Simulation summary

Crystal & Symmetry & System & Functional & Remark & E_form [eV atom⁻¹] & experiment \\
\hline
Cd6Te3SSe2 & Cm, #8 & - & PBE & - & -0.53 & - \\
MgCdZn2O4 & Cm & - & PBE & - & -1.59 & - \\
In5Ga3Te2Se2S4 & P3m1, #156 & - & PET-OMAD-S+D3(BJ) (machine-learned potential) & - & -0.44 & - \\
ScTaO4 & C2/m, #12 & - & SevenNet-0 (machine-learned potential) & - & -3.23 & - \\
Fe3NiSb3As5 & Pm, #6 & - & r2SCAN & doubtful: it includes the strain energy of another functional's geometry & -0.05 & - \\
Fe4SeS3 & - & 2D sheet & PBE & - & -0.46 & - \\
Mg2Ti3SnO10 & Cm, #8 & - & PBE & doubtful: it includes the strain energy of another functional's geometry & -2.64 & - \\
ZrTiSeS5 & Pm, #6 & 2D sheet, 1 layer & LDA & doubtful: it includes the strain energy of another functional's geometry & -1.28 & - \\
Sn6Ge8Si3C3 & Pm, #6 & - & SevenNet-0 (machine-learned potential) & - & 0.44 & - \\
NbSiC2 & R3m, #160 & - & r2SCAN & - & 0.02 & - \\
SnGeC2 & Cm, #8 & - & PBEsol & - & 0.58 & - \\
LaPtGe & I4_1md, #109 & - & PBE & - & -1.09 & - \\
CdHgTe2 & R3m, #160 & - & PBE & doubtful: it includes the strain energy of another functional's geometry & -0.28 & - \\
Sc4InN5 & I4/m, #87 & - & rev-vdW-DF2 & doubtful: it includes the strain energy of another functional's geometry & -1.64 & - \\
FeCo7 & P-6m2, #187 & - & SevenNet-l3i5 (machine-learned potential) & - & -0.02 & - \\
rutile GeO2 & P42/mnm & - & r2SCAN & doubtful: it includes the strain energy of another functional's geometry & -1.82 & formation enthalpy -580.1 kJ/mol (298.15 K) \\
AlNbO4 & Pnc2, #30 & - & LDA & doubtful: it includes the strain energy of another functional's geometry & -3.25 & - \\
Ta2Se3S & P3m1, #156 & - & LDA & doubtful: it includes the strain energy of another functional's geometry & -0.91 & - \\
ZrWC2 & P-6m2, #187 & - & PBEsol & - & -0.16 & - \\
C11b HfPd2 & - & - & PBE & - & -0.81 & - \\
MnP-type PtGe & Pnma & - & PBE & - & -0.44 & formation enthalpy -90.79 kJ/mol, or -0.4705 eV/atom (direct synthesis calorimetry) \\
CsK3Se5S & P1, #1 & - & PET-OMAD-S+D3(BJ) (machine-learned potential) & - & -0.87 & - \\
HfTiSn2O8 & Imm2 & - & MACE-MPA-0+D3(BJ) (machine-learned potential) & - & -2.67 & - \\
A15 V3Si & Pm-3n & - & SCAN & doubtful: it includes the strain energy of another functional's geometry & -0.47 & formation enthalpy -185.6 kJ/mol (powder, calorimetry) \\
Sc2TaNbO8 & P2, #3 & - & r2SCAN & - & -3.43 & - \\
PtS2 & P-3m1 & sheet, 1 layer & PBE & doubtful: it includes the strain energy of another functional's geometry & -0.37 & - \\
BiSbTe2S & Cm, #8 & - & PET-OMAD-S (machine-learned potential) & doubtful: it includes the strain energy of another functional's geometry & -0.20 & - \\
Bi4Sb4SeS5Te6 & Pm, #6 & - & PBE+D3(BJ) & - & -0.30 & - \\
Sc2Al & P6_3/mmc, #194 & - & PBEsol & - & -0.35 & - \\
TeO3 & Pnma, #62 & - & MACE-MPA-0+D3(BJ) (machine-learned potential) & - & -1.08 & TeO3 (R-3c): formation enthalpy -352 kJ/mol \\
NbSnS4 & C2/m, #12 & - & LDA & doubtful: it includes the strain energy of another functional's geometry & -0.77 & - \\
Na10In2Se7S & Pm, #6 & - & MACE-MPA-0 (machine-learned potential) & - & -1.01 & - \\